Simulation summary

## YGe2TaO8 (I-4m2)
LDA results
calculated bandgap energy: 3.6 eV

## BiAsS₃ (Pmn2₁, #31)
vdW-DF-cx results
calculated bandgap energy: 1.1 eV

## dicopper oxide (Cu₂O) (Pn-3m, #224), +1.5% uniaxial strain parallel to [111]
r2SCAN results
calculated bandgap energy: 0.8 eV
experiment: unstrained Cu2O (cuprite, Pn-3m): band gap 2.17 eV

## AgAuNi₁₀ (C2/m, #12)
HSE06 results
remark: doubtful: the cell isn't fully relaxed
calculated bandgap energy: 0.0 eV

## wurtzite MgSe (P63mc), +2.25% uniaxial strain along [1-100]
r2SCAN+D3(BJ) results
calculated bandgap energy: 3.3 eV
experiment: unstrained MgSe (zinc blende, F-43m): band gap 4.05 eV (300 K)

## Mo₃Ir (Pm-3n, #223), +1% uniaxial strain parallel to [111]
HSE06 results
calculated bandgap energy: 0.0 eV
experiment: unstrained Mo3Ir (Pm-3n): band gap 0 eV (a metal, no gap)

## Ag2MgGeTe4 (I-42m), on the lattice of K2MgGeTe4
HISS results
calculated bandgap energy: 0.7 eV

## NaRb₂TlF₆ (R-3, #148), -0.75% (0001) biaxial strain
mBJ results
calculated bandgap energy: 5.9 eV

## Sr₂Ca₄TeSe₅ (C2/m, #12)
PBEsol results
remark: doubtful: it relaxed to a cell whose proportions differ from the given one's by over 8%
calculated bandgap energy: 1.7 eV

## Ga₃NPAs (P3m1, #156), at p = 10 GPa
r2SCAN results
calculated bandgap energy: 0.0 eV

## cesium hexafluoroiodate(V) (CsIF₆) (R-3, #148), -1% (10-10) biaxial strain
GW (G0W0@HSE06) results
calculated bandgap energy: 7.4 eV

## PbSiO3 (Pm-3m), -1.5% biaxial strain in the (001) plane
HSE06 results
calculated bandgap energy: 2.7 eV